Calculated properties

According to MACE-MPA-0+D3(BJ) (machine-learned potential), Ba2LaSbO6 in Fm-3m has a bulk modulus of 122 GPa.

According to GFN1-xTB (tight binding), C₆PbSi₅ in #156 has a bulk modulus of 184 GPa.

In experiments on Mn (I-43m), the bulk modulus is 131 GPa (powder, X-ray diffraction in a diamond anvil cell to 42 GPa). According to PET-OMat-S (machine-learned potential), Mn in #225 has a bulk modulus of 75 GPa.

At the MACE-MPA-0 (machine-learned potential) level, Ba2RuTaO6 in P4/mmm shows a bulk modulus of 156 GPa.

According to DFT (PBEsol), Cu₇LiO₄ in #12 has a bulk modulus of 110 GPa.

According to PET-MAD-S 1.6 (machine-learned potential), Au₅Cu₃Sn₈ in #10 has a bulk modulus of 81 GPa.

At the PET-MAD-S 1.6 (machine-learned potential) level, CHfN₂Ti₂ in #139 shows a bulk modulus of 258 GPa.

According to PET-OMat-S (machine-learned potential), MnNi₂Pd₂Pt₃ in #65 has a bulk modulus of 160 GPa.

According to MACE-MPA-0+D3(BJ) (machine-learned potential), Al₄AsP₃ in #38 (constrained to the Ga₄P₃As lattice) has a bulk modulus of 97 GPa.

According to Stillinger-Weber (force field), CdSTe₅Zn₅ in #156 has a bulk modulus of 57 GPa.

According to DFT (PBE), Sc3InN4 in R-3m has a bulk modulus of 189 GPa.

According to MACE-MPA-0 (machine-learned potential), SbSc₅Se₄Te₅ in #8 has a bulk modulus of 17 GPa.

At the PET-MAD-S 1.6 (machine-learned potential) level, B2 RuTi in #221 shows a bulk modulus of 167 GPa.

At the PET-OMAD-S+D3(BJ) (machine-learned potential) level, InN₂Y in #166 shows a bulk modulus of 172 GPa.

According to PET-MAD-S 1.6 (machine-learned potential), CdS₃SeZn₃ in #6 has a bulk modulus of 67 GPa.

Experiment gives AlRu (Pm-3m) a bulk modulus of 208 GPa (polycrystal, experimental column of Table 8). According to DFT (PBE), CsCl-type AlRu has a bulk modulus of 203 GPa.